{"compound": "Au1 V1", "space_group": "P4/nmm, #129", "method": "hybrid DFT (HSE06)", "net spin moment [μ_B/atom]": 0.52}
{"compound": "Sn2Ge4SiC", "space_group": "Fmm2", "system": "+2.4% uniaxial strain along [001]", "method": "HSE03", "lowest zone-centre optic mode frequency (negative when imaginary) [cm-1]": 83.36}
{"compound": "Ag5 Sn1", "space_group": "R32, #155", "system": "ε_biax = +3.6% in the (10-10) plane", "method": "DFT (r2SCAN)", "V/N [Å³ per atom]": 18.9}
{"compound": "Cu1 P2 Te2 Tl3", "space_group": "P-4m2, #115", "method": "DFT (r2SCAN)", "density ρ [g/cm^3]": 6.976, "avg. NN distance rNN [Å]": 2.610, "lattice parameter along the a axis [Å]": 4.372, "unit-cell edge length c [Å]": 12.38, "mean Tl-site bond distance (CN = 4) [Å]": 2.721}
{"compound": "Cd1 Hg1 S1 Se3 Zn2", "space_group": "Cm, #8", "system": "ε_biax = -1.5% in the (001) plane", "method": "hybrid DFT (HSE06)", "calculated min. direct gap [eV]": 1.294, "energy relative to the unstrained structure [meV per atom]": 2.788, "half-trace of the in-plane stress tensor (compression negative) [GPa]": -1.196}
{"compound": "Sr2Pd", "space_group": "I4/mmm", "method": "DFT-PBEsol", "Hill shear modulus [GPa]": 12.77, "Young's modulus E in the Hill approximation [GPa]": 32.66, "stiffness matrix element C11 [GPa]": 59.51, "stiffness matrix element C12 [GPa]": 9.92, "stiffness matrix element C13 [GPa]": 12.20, "stiffness matrix element C33 [GPa]": 37.73}
{"compound": "Ca1 Ge2 O5", "space_group": "P-1, #2", "experimental value": "c = 6.862 Å (powder X-ray diffraction, on the paper's own axes); Ca1 Ge2 O5 (phase not stated): density = 4.86 g/cm³", "method": "hybrid DFT (HSE06)", "lattice parameter along the a axis [Å]": 5.454, "cell parameter along the b axis [Å]": 5.517, "unit-cell edge length c [Å]": 6.905, "density ρ [g/cm^3]": 4.821, "avg. NN distance rNN [Å]": 1.835, "shortest center-to-vertex distance in the Ge coordination polyhedron [Å]": 1.746}
{"compound": "γ-iron disilicide", "method": "DFT (LDA)", "lowest zone-centre optic mode frequency (negative when imaginary) [cm-1]": 313.9}